DFT results

GGA-PBEsol predicts that La4Al2O [I4/mmm] has an average volume per atom of 27.3 A^3/atom.
rev-vdW-DF2 predicts that monoclinic PtTaBr₆ [C2/m] has a D(E) averaged from about 0.2 eV below to about 0.2 eV above E_F of 0.433 states/eV per atom.
GGA-PBEsol gives rhombohedral RuCo₃Cu [R3m] a net spin moment of 0.92 μ_B/atom.
r²SCAN predicts that Nb3Co2Rh [Cm] has a lattice parameter a of 9.463 Å, a length of lattice vector b of 5.549 Å, a unit-cell parameter c of 7.247 Å, a density ρ of 9.511 g cm⁻³, a mean distance to the closest neighbouring atom of 2.620 Å and a cell angle beta (conventional cell) of 113.6 °.
rVV10 gives C14H16Cl2N2O6 [P-1] (at 1.5 GPa) a calculated direct gap E_g,dir of 1.381 eV.
PET-MAD-S 1.6 (machine-learned potential) predicts that InTe [Fm-3m] has an average volume per atom of 30.3 A^3/atom. As measured, InTe (Fm-3m) has a volume of 29.22 Å³/atom (diffraction).
PET-OMat-S (machine-learned potential) gives hexagonal Au₅Ag [P-62m] a polycrystalline shear modulus in the Voigt-Reuss-Hill approximation of 19.33 GPa, an aggregate Young's modulus Y (VRH) of 55.19 GPa, a stiffness matrix element C11 of 151.6 GPa, a stiffness matrix element C12 of 120.8 GPa, a stiffness matrix element C13 of 107.9 GPa and a stiffness matrix element C33 of 165.8 GPa.
r2SCAN+D3(BJ) gives trigonal WNb₃S₄Se₂Te₂ [P3m1] a formation energy per atom of -0.86 eV atom⁻¹.
GGA-PBEsol gives tetragonal Tl₂MnSiTe₄ [I-42m] an orientationally averaged effective hole mass (harmonic average) of 0.525 mₑ, a polycrystalline shear modulus in the Voigt-Reuss-Hill approximation of 13.07 GPa, an aggregate Young's modulus Y (VRH) of 33.87 GPa, a maximum local spin moment of 4.204 μB, a ν_H of 0.295 and a polycrystalline P-wave velocity of 2.518 km/s.
OFR2 gives TaCd [Cmme] an average volume per atom of 18.8 A^3/atom.
r2SCAN+rVV10 gives monoclinic NiPS₃ (nickel thiophosphate) [C2/m] (+3% uniaxial strain along [100]) an average volume per atom of 18.8 A^3/atom.
r²SCAN predicts that hexagonal NbAg₂ [P6/mmm] has a D(E) averaged from about 0.2 eV below to about 0.2 eV above E_F of 0.287 states/eV per atom and an average Fermi velocity of 5.184 10⁵ m/s.
GGA-PBEsol gives monoclinic Au₇In₂Ga₂ [C2/m] a D(E) averaged from about 0.4 eV below to about 0.4 eV above E_F of 0.284 states/eV per atom.
mBEEF predicts that pyrite-type PbO2 [Pa-3] (+1% biaxial strain in the (001) plane, other dimensions held) has a calculated energy band gap of 0.00 eV. Experiment gives unstrained PbO2 (β, P42/mnm) an optical gap of 1.7 eV.
HSE gives triclinic Pb₂BiSbTe₅ [P1] a calculated energy band gap of 0.93 eV.
r2SCAN-L gives Pb3GeSi10 [R3m] a D(E) averaged from about 0.4 eV below to about 0.4 eV above E_F of 0.122 states/eV per atom.
SCAN gives orthorhombic Ag₂CaSiS₄ [Pmn2₁] (+3% biaxial strain in the (001) plane) a strong-absorption edge at α = 10 × 10⁴ cm⁻¹ of 3.411 eV, an optical reflectivity at a wavelength of 589 nm of 18.71 %, a refractive index at 589 nm of 2.524, an extinction coefficient at 589 nm of 0.000, a refractive index at 193 nm of 2.055 and an extinction coefficient at 193 nm of 1.355.
HSE predicts that tetragonal HfCo₄Al₅ [P4/mmm] has a D(E) averaged from about 0.2 eV below to about 0.2 eV above E_F of 0.171 states/eV per atom.
PBE+U gives monoclinic LiFeCrF₆ [C2/c] a net spin moment of 0.11 μ_B/atom.
r2SCAN0 predicts that orthorhombic K₂Ag₂TiS₄ [C222] (C222 order with 100% unlike pairs) has a calculated energy band gap of 3.36 eV.
GGA-PBEsol gives Mn3Pt4Ni [Cmmm] (+2.4% uniaxial strain along [100]) an average volume per atom of 13.7 A^3/atom.
HSE predicts that Co2FeAl [Fm-3m] (+2.4% biaxial strain in the (110) plane, other dimensions held) has a net spin moment of 1.28 μ_B/atom. When unstrained Co2FeAl (L2_1, Fm-3m) is measured, the saturation moment per atom is 1.32 μB (4 K).
PET-OMAD-S (machine-learned potential) predicts that orthorhombic Ga₂GeO₅ [Pnnm] (at 5 GPa) has an average volume per atom of 11.9 A^3/atom.
DFT-LDA gives Ga13P2 [R-3m] an average volume per atom of 22.4 A^3/atom.